DFT results

## B2 HfRu, +1.5% [111] uniaxial strain
DFT-r2SCAN results
average volume per atom: 17 Å³ per atom
experiment: unstrained HfRu (Pm-3m): volume = 16.77 Å³/atom (diffraction)